K2SeO (P63mc)
functional: PET-OMat-S (machine-learned potential)
V/N: 27 A^3/atom

zinc chloride (ZnCl2) (C2/m)
functional: optB88-vdW
V/N: 22 A^3/atom
measured: ZnCl2 (P21/c): volume 25.33 Å³/atom (diffraction)